First-principles data

compound, space group, system, lab value, functional, remark, result
EuRu2P2, I4/mmm, face: (0 0 1), -, "r2SCAN, with faces that a learned potential relaxed and DFT didn't", -, energy of formation of a 5 nm nanocrystal based on surface slabs optimised with an ML potential instead of DFT -0.851 eV/atom
"cubic GaN doped with magnesium to a concentration of 10^15.5 cm⁻³ and annealed at 900 °C after growth at 900 °C, anion share 1 and a hydrogen pressure of 10^−1 bar", -, -, -, HSE (33% exact exchange), "hydrogen from H2 or its compound with the anion, whichever gives it the lower chemical potential", acceptor binding energy 0.351 eV
"Ga3InP4 (thickness 0.8 µm, doping 1e16 cm⁻³)", -, -, -, DFT (PBEsol), -, mixing energy relative to the binary end members 21.0 meV per atom
Bi2ZrO4Cl2, I4/mmm, -, -, optB86b-vdW, -, ρ 7.34 g cm⁻³; formation energy ΔEcp relative to the most competing phases 57 meV per atom
CsIrSn, P4/nmm, (001) surface, -, DFT (PBE), -, E_surf 0.03 J m-2
AlZrTe, Cmcm, -, -, DFT (PBE), -, formation energy per atom -0.55 eV/atom
Ba2Rh5B4, Fmmm, -, -, r2SCAN meta-GGA, -, ρ 8.35 g cm⁻³; formation energy ΔEcp relative to the most competing phases 6 meV per atom; E_coh 5.61 eV/atom; Fermi-level density of states 0.44 per eV per atom
Na3PO4, R3c, -, -, r2SCAN meta-GGA, -, formation energy ΔEcp relative to the most competing phases 29 meV per atom
AcBi2O4I, P4/mmm, -, -, r2SCAN+D4, -, average volume per atom 20.0 Å^3/atom
"Si: silicon with 3 B, 1 N and 1 H added, and 3 Si removed, in charge state −2, structure 2f280d", -, -, -, PBEsol, -, E − E_initial -0.37 eV
InMo3Se3, P6_3/m, -, -, r2SCAN+rVV10, -, formation energy per atom -0.50 eV/atom
CdI2-type magnesium diiodide, -, -, "volume = 34.18 Å³/atom (150 K, diffraction)", r2SCAN+rVV10, -, average volume per atom 34.4 Å^3/atom
Ba3AsO, Pnma, -, -, r2SCAN+rVV10, -, average volume per atom 29.4 Å^3/atom
defect chalcopyrite zinc indium telluride, -, -, -, HSE06+D3, -, formation energy per atom -0.44 eV/atom
TiVN2, P6_3/mmc, -, -, r2SCAN meta-GGA, -, formation energy per atom -1.52 eV/atom
Heusler LuPd2In, Fm-3m, -, -, r2SCAN meta-GGA, -, formation energy per atom -0.89 eV/atom
Si in the Ge(001) surface at a strain of −1% and Sb chemical potential Δμ = −0.05 eV, -, -, -, LDA, -, γ 0.433 J m-2; mean surface stress 0.187 N/m; distance in Δμ to the closest phase boundary 0.62 eV; E_seg 0.0571 eV
(11-20)-oriented Li4PtIn surface, P6/mmm, -, -, r2SCAN meta-GGA, -, work function φ 3.51 eV
BaTeO3 (barium tellurite), P2_1/m, -, -, r2SCAN+rVV10, -, net spin moment 0.00 μB/atom
CsKSi2H6, R-3m, -, -, DFT (PBE), -, calculated VBM–CBM gap 2.48 eV
"NV⁻ in 3C-SiC with back Sn, 2.48% ¹³C and 1.8% ²⁹Si", -, -, -, r2SCAN hyperfine tensors in a cluster-correlation expansion, -, T2* 0.713 µs; spin-echo decoherence time T2 1.46 ms
HfZrAl4, P63mc, interstitial H, -, r2SCAN meta-GGA, -, binding energy of a single interstitial H atom -0.41 eV; excess volume of the cell with one added H atom over the pristine cell 2.5 Å^3; change in total magnetic moment of the cell on adding one H atom 0.00 Bohr magnetons
ThSn(PO4)2, P2_1, spin-paired calculation, -, r2SCAN meta-GGA, -, average volume per atom 13.1 Å^3/atom
LiNb3O4, P-4m2, no spin, -, r2SCAN meta-GGA, -, average volume per atom 10.4 Å^3/atom